Computed values

GW (G0W0 from PBE) predicts that cubic perovskite CsSnI3 (uniaxial [001] strain of +1.6%) has a calculated smallest direct gap of 0.782 eV.

GW (G0W0 from PBEsol) gives cubic SrZrO3 (Pm-3m) a calculated smallest direct gap of 5.370 eV.

DFT-PBEsol gives Cu2GaAlO4 (P-3m1) (-3% biaxial strain in the (0001) plane, other dimensions held) a calculated smallest direct gap of 2.344 eV.

rev-vdW-DF2 predicts that tetragonal PbO has a calculated smallest direct gap of 2.188 eV. In experiments on it, the smallest direct gap is 2.84 eV (300 K, optical absorption).

r2SCAN0 gives Cs2TeSe2 (Cmc21) (uniaxial [010] strain of +0.8%) a calculated smallest direct gap of 2.427 eV.

GW (G0W0 from PBEsol) gives MgZn3O4 (Amm2) (-3% uniaxial strain along [010]) a calculated smallest direct gap of 2.500 eV. Measurements on Mg0.25Zn0.75O (alloy, wurtzite, P63mc) find a band gap of 3.8 eV (film, 300 K, optical absorption).

DFT-HSE06 predicts that anatase TiO2 (I41/amd) (-2% uniaxial strain along [001]) has a calculated smallest direct gap of 3.938 eV. Experimentally, unstrained TiO2 (anatase, I41/amd) has a smallest direct gap of 3.98 eV (experiment quoted from earlier work).

HSE06@PBE predicts that wurtzite BeS (under 10 GPa) has a calculated smallest direct gap of 6.287 eV.